MgYCu$_4$ (F-43m, No. 216), in the unit cell of MgYCo$_4$ | r2SCAN+rVV10 | theoretical band gap 0.00 eV
In4GaAs5 (I-4), on the lattice of In4GaP5 | PBEsol | theoretical band gap 0.33 eV [lab value: Ga0.2In0.8As (alloy, F-43m): band gap = 0.51 eV (film, 300 K, direct, epitaxial single crystal on (100) GaAs, n = 1e17 to 1e18 cm-3, electroreflectance)]
SrCd5Se6 (C2/m) | PBEsol | theoretical band gap 0.48 eV
CoPd$_3$ (Pm-3m, No. 221) | HSEsol | theoretical band gap 0.00 eV
Ni2AgZn (Fm-3m), at 16 GPa | optB88-vdW | theoretical band gap 0.00 eV
ordered Nb$_{0.875}$Ta$_{0.125}$ (I4/mmm, No. 139) | HSE06 | theoretical band gap 0.00 eV
Ni$_2$CuSn (I4/mmm, No. 139) | LDA+SOC | theoretical band gap 0.00 eV
Mo$_2$Pt$_3$Ag$_3$ (Amm2, No. 38) | HSE06 | theoretical band gap 0.00 eV
In3Al3P2Sb4 (P3m1), at 3 GPa | HSE06 | theoretical band gap 0.29 eV
ordered Ga$_{0.8}$Al$_{0.2}$P$_{0.4}$As$_{0.6}$ (R3m, No. 160) | HISS | theoretical band gap 2.21 eV
YLuV2O8 (I-4) | AM05 | theoretical band gap 2.55 eV
LaYCu2S4 (P-3m1), +1.5% biaxial strain in the (11-20) plane, other dimensions held | PBEsol | theoretical band gap 1.75 eV
TiO$_2$ (Fd-3m, No. 227) | DD-r2SCANH | theoretical band gap 6.84 eV [lab value: TiO2 (phase not stated): band gap = 3.0 eV (bulk)]
AgIn$_2$NiBiSb (C2, No. 5) | HSE06 | theoretical band gap 0.00 eV
Cd$_2$HgZn$_3$Te$_6$ (P3m1, No. 156) | HSE06 | theoretical band gap 1.24 eV
Sc$_4$SbTe$_4$ (C2/m, No. 12), uniaxial [001] strain of -2% | HSE06 | theoretical band gap 0.00 eV
B2 NiAl (Pm-3m, No. 221), [110], [001] shear strain component = +4.5% | HSE06 | theoretical band gap 0.00 eV [lab value: unstrained NiAl (CsCl structure, Pm-3m): band gap = 0 eV (metallic, no gap)]
PdTeO$_3$ (P2$_1$/m, No. 11), (001) in-plane biaxial strain of +1%, no out-of-plane cell relaxation | DD-r2SCANH | theoretical band gap 2.42 eV
Nb2IrPd (P4/mmm) | WC | theoretical band gap 0.00 eV
MnIr$_2$ (Cmmm, No. 65), uniaxial [010] strain of +3.6% | r2SCAN | theoretical band gap 0.00 eV
AlVO$_4$ (F-43m, No. 216), +2% biaxial strain parallel to (001) | DD-RSH-CAM | theoretical band gap 8.07 eV
Ti3N (Cmmm), on the lattice of Ti3O | r2SCAN+D3(BJ)-ATM | theoretical band gap 0.00 eV
half-Heusler TaIrGe | DD-PBE0 | theoretical band gap 1.22 eV [lab value: band gap = 1.64 eV (cubic half-Heusler (LiAlSi-type), ceramic, 300 K, UV-vis diffuse reflectance)]
hcp Al (P63/mmc), -0.8% uniaxial strain along [0001] | HISS | theoretical band gap 0.00 eV [lab value: unstrained Al (Fm-3m): band gap = 0 eV (a metal, no gap)]
chalcopyrite BeSnP$_2$ | sX-LDA | theoretical band gap 1.32 eV
CaAg$_2$Se$_2$ (I4/mmm, No. 139), in the unit cell of SrAg$_2$Se$_2$ | HSE06 | theoretical band gap 0.83 eV
GaSiO$_3$ (P-31m, No. 162), [0001], [11-20] shear strain component = +1.5% | PBEsol | theoretical band gap 3.75 eV
RhCuTe$_4$ (P2/m, No. 10), +1.6% strain along the [100] axis, no transverse cell relaxation | HSEsol | theoretical band gap 0.00 eV
YRu$_2$GeSi (I4mm, No. 107), (001) in-plane biaxial strain of +3%, no out-of-plane cell relaxation | HSE12+SOC | theoretical band gap 0.00 eV
YBi$_3$O$_4$Se$_2$ (Amm2, No. 38), -1% biaxial strain parallel to (001) | HSE06 | theoretical band gap 2.17 eV
body-centered tetragonal In | HISS | theoretical band gap 0.00 eV [lab value: band gap = 0 eV (a metal, no gap)]
PbZn$_2$CdSe$_2$Te$_2$ (Cm, No. 8) | LDA | theoretical band gap 0.82 eV